| Formula | Space group | Case | experiment | Theory | Remark | Highest phonon wavenumber at q = 0 (without LO–TO splitting) [cm⁻¹] |
|---|---|---|---|---|---|---|
| Mg2BaSeS2 | Immm, no. 71 | +3% axial strain in the [001] direction | - | DFT-PBEsol | without LO-TO splitting | 296 |
| AgCu intermetallic | Pm-3m, no. 221 | cell parameters taken from PdCu | - | DFT-HSE06 | without LO-TO splitting | 221 |
| barium aluminum hydride (BaAl2H2) | P-3m1, no. 164 | - | - | DFT-HSE06 | without LO-TO splitting | 1466 |
| B1 BaO | - | - | highest zone-centre phonon 146 cm⁻¹ (infrared TO mode) | DFT-r2SCAN | without LO-TO splitting | 104 |
| lead germanide (PbGe2) | Imm2, no. 44 | cell parameters taken from SnGe2 | - | DFT-PBEsol | without LO-TO splitting | 270 |
| SnSi4C5 | I-4 | - | - | PET-OMAD-S+D3(BJ) (machine-learned potential) | without LO-TO splitting | 826 |
| Ir2GaAl | P4/mmm | - | - | DFT-r2SCAN | without LO-TO splitting | 371 |
| Ca2PSb2 | Immm, no. 71 | - | - | MACE-MPA-0 (machine-learned potential) | without LO-TO splitting | 214 |
| lutetium scandium indium sulfide (LuScIn4S8) | C2/m, no. 12 | ε_biax = -3% in the (010) plane | - | DFT-r2SCAN | without LO-TO splitting | 306 |
| lead magnesium tin sulfide (Pb2MgSn2S5) | R-3m, no. 166 | cell parameters taken from Pb2CdSn2S5 | - | DFT-PBEsol | without LO-TO splitting | 266 |
| Ta2RhRu intermetallic | P4/mmm, no. 123 | - | - | PET-OMat-S (machine-learned potential) | without LO-TO splitting | 166 |
| cadmium platinum tin oxide (CdPtSn2O6) | Cmmm, no. 65 | -1.5% axial strain in the [001] direction | - | MACE-MPA-0 (machine-learned potential) | without LO-TO splitting | 629 |
| CuSbAs2 | I-42d, no. 122 | - | - | DFT-r2SCAN | without LO-TO splitting | 230 |
| Na2GeMoN4 | I-4, no. 82 | ε = +1.6% along [001], all other strain components zero | - | DFT-PBEsol | without LO-TO splitting | 954 |
| silver gold sulfide (AgAuS) | P21/m, no. 11 | - | - | r²SCAN+D3(BJ) | without LO-TO splitting | 323 |
| TiIrPt2 | P4/mmm | - | - | DFT-PBEsol | without LO-TO splitting | 208 |
| Sc4PAs3 | Cmmm, no. 65 | -1.5% axial strain in the [010] direction | - | DFT-r2SCAN | without LO-TO splitting | 311 |
| Ga3B4P7 | I-4m2 | - | - | DFT-r2SCAN | without LO-TO splitting | 718 |
| Ga3BP3Sb | Amm2, no. 38 | - | - | MACE-MPA-0 (machine-learned potential) | without LO-TO splitting | 431 |
| NbHf2Se2Te4 | P3m1, no. 156 | - | - | rVV10 | without LO-TO splitting | 232 |
| TiSi2C3 | P3m1, no. 156 | cell parameters taken from TaSi2C3 | - | DFT-PBEsol | without LO-TO splitting | 771 |
| silver lead sulfide (Ag2Pb2S3) | C2/m, no. 12 | - | - | DFT-HSE06 | without LO-TO splitting | 266 |
| HfGe2 | Fddd | on the lattice of TiGe2 | - | PET-OMat-S (machine-learned potential) | without LO-TO splitting | 278 |
| indium aluminum selenide (InAl3Se4) | P63mc, no. 186 | pressurized to 1.5 GPa | - | rVV10 | without LO-TO splitting | 445 |
| rubidium gold hydride (Rb2AuH5) | I4mm, no. 107 | - | - | DFT-PBEsol | without LO-TO splitting | 2035 |
| AuAsO2 | P21/m, no. 11 | ε_biax = -0.8% in the (001) plane | - | DFT-PBEsol | without LO-TO splitting | 639 |
| Ba5Sb2OTe | P4/mmm, no. 123 | cell parameters taken from Ba5Sb2OSe | - | DFT-HSE06 | without LO-TO splitting | 236 |
| Cu2Al3 intermetallic | P-3m1, no. 164 | - | - | vdW-DF-cx | without LO-TO splitting | 356 |
| strontium silver gold oxide (Sr2AgAuO4) | C2/m, no. 12 | ε_biax = -0.5% in the (100) plane | - | PET-OMat-S (machine-learned potential) | without LO-TO splitting | 538 |
| Al4InAsSb4 | R3m, no. 160 | ε = +1.5% along [11-20], all other strain components zero | - | CHGNet 0.3.0 (machine-learned potential) | without LO-TO splitting | 252 |
| lanthanum bromide (LaBr2) | R3m, no. 160 | ε_biax = +2.4% in the (0001) plane | - | vdW-DF-cx | without LO-TO splitting | 180 |
| titanium molybdenum zirconium nitride (Ti2MoZr6N3) | C2/m, no. 12 | ε = -3% along [010], all other strain components zero | - | DFT-r2SCAN | without LO-TO splitting | 692 |